First-principles data

Ba₂PCl in R-3m, no. 166, +1.6% uniaxial strain parallel to [11-20] | GGA-PBEsol | lattice constant c: 22.18 Å | mass density: 4.151 g cm⁻³ | ⟨dNN⟩: 3.184 Å | min. Ba–1NN distance: 3.135 Å | longest Ba–X distance (X = first-shell neighbor): 3.356 Å | average transverse strain: -0.511 % [lab value: unstrained Ba2PCl (R-3m): a = 4.631, c = 22.71 Å (diffraction); unstrained Ba2PCl (anti-α-NaFeO2 type, R-3m): density = 4.01 g/cm³]
HgPtO₂ in R-3m, no. 166 | GGA-PBE (remark: doubtful) | lattice constant c: 19.62 Å
LaYAl2O6 in R32, +0.75% biaxial strain in the (10-10) plane | GGA-PBE | lattice constant c: 13.10 Å | mass density: 5.751 g cm⁻³
InGaAl₂Se₆ in P-3m1, no. 164, (10-10) biaxial strain, ε = -1.5% | PBE+D3(BJ) | lattice constant c: 18.06 Å | mass density: 5.089 g cm⁻³ | ⟨dNN⟩: 2.519 Å | min. Al–1NN distance: 2.378 Å | longest Al–X distance (X = first-shell neighbor): 2.443 Å | perpendicular strain ε⊥ along the (10-10) normal: 1.723 %